Simulation summary

crystal, space group, experiment, method, compression modulus [GPa]
GaAlB2O6, C2/c, -, DFT-r2SCAN, 255
Fr2Si4O9, P-1, -, DFT-r2SCAN, 26
Sr2Ca2As2O, I4/mmm, -, DFT-r2SCAN, 57
In2Sn5Ir4Te6, P1, -, DFT-r2SCAN, 86
Ga3Si6P3N16, P1, -, DFT-r2SCAN, 221
AlGeP, P3m1, -, DFT-r2SCAN, 83
Zr4Mo4Ge3C5, P-3m1, -, DFT-PBEsol, 208
SiOS, I41/a, -, DFT-r2SCAN, 18
ZrVGe, I4/mmm, -, DFT-r2SCAN, 133
Co3BO6, Pnma, -, DFT-r2SCAN, 232
Cs2Sr2SbAsO6, P-3, -, DFT-r2SCAN, 33
scheelite-type PbWO4, I41/a, "bulk modulus 66 GPa (powder, equation of state fitted to measured pressure-volume data)", r²SCAN+U, 76